CsKPb<sub>2</sub>I<sub>6</sub> (P4/mmm) by LDA → computed E<sub>g</sub> 1.12 eV
NiWO<sub>4</sub> (P2/c), spin-unpolarized by mBJ → computed E<sub>g</sub> 0.00 eV; vs experiment: NiWO4 (monoclinic wolframite, P2/c): band gap 3.0 eV (powder, 300 K, optical absorption)